Simulation summary

Compound & Symmetry & experiment & Method & Remark & Heat of formation [eV atom⁻¹] \\
\hline
GdSi & Pnma, No. 62 & - & rev-vdW-DF2 & - & -0.82 \\
B4C & Cm, No. 8 & B4C (R-3m): formation enthalpy -71.58 kJ/mol (298 K) & revPBE & - & -0.09 \\
In2Li2SiSe6 & Cc, No. 9 & - & vdW-DF-cx & - & -0.73 \\
Heusler GaTiCo2 & - & formation enthalpy -217 kJ/mol, or -0.562 eV per atom (give or take 0.027, at 298 K, by direct synthesis calorimetry) & BEEF-vdW, with its ensemble's spread & - & -0.48 \\
Be2BO4H & Pbca, No. 61 & - & DFT-PBE & - & -2.36 \\
As2O5 & P212121, No. 19 & formation enthalpy -921 kJ/mol, or -1.36 eV/atom (298 K) & r²SCAN+D4 & - & -1.25 \\
LaSbS2Br2 & P21/c, No. 14 & - & RPBE & it relaxed far from the starting structure & -1.30 \\
rock salt ThC & Fm-3m, No. 225 & formation enthalpy -29.6 kcal/mol (298.15 K, combustion calorimetry) & vdW-DF3-opt2 & - & -0.36 \\
α-BaZn2As2 & Pnma & - & revPBE & - & -0.66 \\
Ni3P & I-4, No. 82 & formation enthalpy -47.83 kcal/mol (298 K) & HSE06+D3 & - & -0.58 \\
A15 IrV3 & - & - & rev-vdW-DF2 & - & -0.50 \\
SnIrZr & P-62c, No. 190 & - & revPBE+D3 & - & -0.80 \\